Within MACE-MPA-0 (machine-learned potential), L10 PtMn (uniaxially strained by +0.8% along [001]) is found to have an atomic volume of 15.0 Å^3/atom. Experiment gives unstrained PtMn (P4/mmm) a volume of 14.66 Å³/atom (diffraction). CaGaAlSe2S2 (space group P2_1, No. 4) was studied in DFT (PBEsol), where its atomic volume equals 24.0 Å^3/atom.